DFT results

We ran PBEsol on the (11-20) surface of CoCu [P-6m2] (5.0 Å film) and found that its net moment is 0.90 μB per atom.
We ran LDA on chromium telluride (Cr3Te) [Fm-3m] and found that its energy of formation is 0.43 eV per atom.
When strontium copper oxide (Sr2CuO4) [I4/mmm] is calculated with PBE+D3(BJ), the energy of formation is -1.89 eV per atom.
When Ta2NbGe3Si3 [C2] is calculated with PBE, the energy of formation is -0.36 eV per atom.
We ran PBEsol on the (11-20) surface of HfTaCN [R3m] (9.5 Å film) and found that its work function is 3.52 eV.
When Ga2AlInAs3Sb [Pmm2] is calculated with PET-OMAD-S (machine-learned potential), the energy of formation is -0.24 eV per atom.
When a neutral interstitial carbon atom in fcc cobalt (relative to the pure elements, supercell of 27 atoms) is calculated with PET-OMat-S (machine-learned potential), the defect formation energy is 0.60 eV.
When a 2D slab of indium monotelluride (InTe) [R3m] (2 monolayers) is calculated with LDA, the hole mass (harmonic mean over directions) is 1.314 m_e.
We ran SevenNet-0 (machine-learned potential) on the (110) surface of In2TeSe [P4/mmm] (6.1 Å thick film) and found that its surface energy is 0.07 J/m².
We ran LDA on B1 barium sulfide and found that its hole mass (harmonic mean over directions) is 0.519 m_e.
When the (110) surface of yttrium scandium indium nitride (Y2Sc2InN5) [I4/mmm] (7.1 Å thick film) is calculated with SevenNet-0 (machine-learned potential), the surface energy is 0.88 J/m².
We ran MEAM (force field) on nickel trialuminide (NiAl3) [P21/m] (remark: doubtful: it relaxed to a cell whose proportions differ from the given one's by over 8%) and found that its volume is 14.9 Å³ per atom.
We ran MEAM (force field) on the (11-20) surface of hcp iridium (5.5 Å thick film) and found that its surface energy is 2.98 J/m².
We ran rev-vdW-DF2 on a neutral vacancy on the molybdenum sublattice (site 4 of 4) in Mo4STe7 [P3m1] (36 atoms per supercell) and found that its mean outward shift of the defect site's first shell of neighbours is 0.063 Å and its largest shift of a host atom is 0.205 Å.
We ran MACE-MPA-0+D3(BJ) (machine-learned potential) on Si3GeN4O2 [P1] and found that its volume is 12.4 Å³ per atom.
We ran PW91 on the (001) surface of magnesium copper oxide (MgCuO2) [I41/amd] (4.5 Å thick film) and found that its theoretical band gap is 0.00 eV.
When a sheet of CrSiTe3 [R-3] (2 layers) is calculated with PBE+D3(BJ), the theoretical band gap is 0.41 eV. When bulk CrSiTe3 (layered rhombohedral R-3) is measured, the band gap is 0.4 eV (single crystal, 300 K, UV-visible absorption).
We ran PBE on the (11-20) surface of Zn3SeTe2 [P3m1] (4.3 Å thick film) and found that its electron affinity is 3.18 eV.
When a neutral vacancy on the oxygen sublattice (3-fold site) in bismuth iron aluminum oxide (Bi2FeAlO6) [R3] (relative to the pure elements, supercell of 30 atoms) is calculated with PBE, the defect formation energy is 3.23 eV.
We ran PBEsol on the (11-20) surface of MgZnSSe [R3m] (10.0 Å thick film) and found that its theoretical band gap is 2.28 eV.
We ran MACE-MPA-0 (machine-learned potential) on Nb3MoCo8 [P-4m2] and found that its shear modulus (Hill average) is 73.64 GPa, its Young's modulus (Hill average) is 199.3 GPa, its highest zone-centre vibration of the computed cell is 310.8 cm⁻¹ and its energy of mixing from NbCo2 and MoCo2 in the Fd-3m structure is -4.043 meV/atom.
We ran HSE06@PBE on MgCd5SSe2Te3 [Cm] and found that its theoretical band gap is 1.21 eV.
We ran r2SCAN on a neutral zinc antisite on the cadmium site (site 5 of 5) in Cd5ZnSSe5 [Pm] (relative to the pure elements, supercell of 24 atoms) (remark: doubtful: it includes the strain energy of another functional's geometry) and found that its defect formation energy is -0.05 eV.
We ran PBEsol+D3(BJ)+U on intermetallic Mg2Pr [Fd-3m] and found that its density of states within about 0.4 eV of the Fermi level is 1.488 states/eV per atom, its spin polarisation near the Fermi level is 45.83 % and its largest spin moment on one atom is 2.515 μB. In experiments on it, the ordered moment is 2 μB (for Pr, neutron powder diffraction).